Simulation summary

compound, space group, case, theory, remark, result, measured
LiAlTe2, I-42d, -, PET-OMat-S (machine-learned potential), -, elastic modulus C44 19.94 GPa; Poisson's ratio (Voigt–Reuss–Hill average) 0.294; polycrystalline longitudinal elastic wave velocity v_l 3.421 km s⁻¹; transverse wave speed c_T in a polycrystalline solid 1.848 km s⁻¹; Debye temperature from elastic constants 196.2 K, -
NbRu3O8, R-3, -2.4% uniaxial strain parallel to [1-100], GFN1-xTB (tight binding), -, average volume per atom 9.8 Å³ per atom, -
TaMo3CN, Cm, ε_biax = +2.25% in the (001) plane, PET-OMat-S (machine-learned potential), -, average volume per atom 12.9 Å³ per atom, -
CsSrF3, Pm-3m, -, PBEsol, -, mass per unit volume 4.323 g/cm^3; nearest-neighbor distance averaged over all atoms 2.567 Å; unit cell dimension a 4.742 Å; average of the 6 shortest interatomic distances from the Sr site 2.371 Å, a = 4.75 Å
LuFe6Ge3Si3, P-6m2, ferromagnetic, PBEsol, -, unit cell dimension a 4.936 Å; lattice parameter c 7.805 Å; mass per unit volume 8.188 g/cm^3; nearest-neighbor distance averaged over all atoms 2.426 Å, -
Ir2CoAl3, C2/m, +2.4% uniaxial strain along [010], SevenNet-0 (machine-learned potential), -, E(ε) − E(0) 1.922 meV/atom; longitudinal stress in uniaxial tension (+) or compression (−) 2.159 GPa, -
ZrSSe, -, 2D sheet, HSE06, -, computed E_gap 1.55 eV, -
ordered WS0.5Se1.5, P3m1, -, HSE06@PBE, -, computed E_gap 1.22 eV, -
NaAgCl2, P-3m1, -, PBE, -, computed lowest direct band-gap energy E_dir 1.622 eV, -
ordered In0.5Ga0.5Sb0.25P0.75, Cmm2, under +3.6% shear between [100] and [010], PBE, -, nearest-neighbor distance averaged over all atoms 2.502 Å; distance from phosphorus to the closest atom in its first coordination shell 2.438 Å; distance from P to its farthest first-shell neighbor 2.608 Å, -
1T-hafnium disulphide, P-3m1, "-3% (0001) biaxial strain, out-of-plane dimension fixed", GW (G₀W₀@PBE), -, computed E_gap 1.42 eV, unstrained HfS2 (P-3m1): band gap 1.9 eV
ordered Sc0.5In0.5N, R-3m, -, GW (G₀W₀@PBE), -, computed lowest direct band-gap energy E_dir 3.324 eV, -
SnGe2Se3, I4/mmm, -, SevenNet-0 (machine-learned potential), without LO-TO splitting, ω_max(Γ) 125 cm⁻¹, -
Sn6SiO8, P63mc, +0.5% uniaxial strain along [0001], PBE, -, mean transverse strain ε_trans -0.087 %, -
Ta3W5, Pmmm, -, MACE-MPA-0 (machine-learned potential), -, frequency of the lowest Γ-point optical mode (negative values denote imaginary frequencies) 84.47 cm⁻¹, -
WTi3Si2Ge2, Pm, ε_biax = -1.2% in the (001) plane, PBEsol, -, E(ε) − E(0) 3.755 meV/atom; mean biaxial stress (tension positive) -2.994 GPa, -
Ni2AsBr, P3m1, at 4 GPa, rVV10, doubtful, lattice parameter c 6.562 Å, -
ordered Zr0.5Ti0.5, Pm-3m, -, PBE, without LO-TO splitting, ω_max(Γ) 194 cm⁻¹, -
LuTaN2F2, P-4m2, -, GW (G₀W₀@PBE), doubtful, computed E_gap 3.46 eV, -
Pd, Fm-3m, at 7.5 GPa, PBEsol, -, average volume per atom 14.0 Å³ per atom, Pd (Fm-3m) at ambient pressure: volume 14.71 Å³/atom (diffraction)
Co3In6Al4, P63/mmc, -, PBE, -, net magnetization 0.00 μB per atom, -
In2Al5, I4/mmm, -, PBE, -, DOS within ~0.2 eV of E_F 0.398 states/eV per atom, -
Nb4MoCN4, R3m, at 7.5 GPa, PBE, -, DOS within ~0.2 eV of E_F 0.447 states/eV per atom, -
RuCoNi2Si8, R3m, -, SevenNet-0 (machine-learned potential), -, incompressibility 159 GPa, -
Ni2GeSi, Pmc21, -, PBE, -, ΔH_f -0.38 eV per atom, -
ordered CdS0.5Te0.5, P3m1, "P3m1 configuration, 25% heteroatomic pairs", HSE03, -, computed E_gap 0.70 eV, -
ScNbCS, R3m, -1.6% uniaxial strain parallel to [0001], r²SCAN, -, average volume per atom 14.3 Å³ per atom, -
Ta3W2Ru5, P2/m, -, PBE, -, average volume per atom 15.6 Å³ per atom, -
GeSi2, P-3m1, ε_biax = -2% in the (0001) plane, GW (G₀W₀@PBE), -, computed lowest direct band-gap energy E_dir 2.052 eV, -
YScGa2N4, R-3m, -, PET-OMAD-S+D3(BJ) (machine-learned potential), -, elastic modulus C44 71.69 GPa; Poisson's ratio (Voigt–Reuss–Hill average) 0.331; polycrystalline longitudinal elastic wave velocity v_l 6.986 km s⁻¹; transverse wave speed c_T in a polycrystalline solid 3.511 km s⁻¹; Debye temperature from elastic constants 531.0 K, -
KLiNb2O6, R3, -, SevenNet-0 (machine-learned potential), -, ΔH_f -2.45 eV per atom, -
ordered W0.5Mo0.5Se2, P-6m2, ε_biax = -1.2% in the (0001) plane, PBE+D3(BJ), -, static ε_r 14.0, -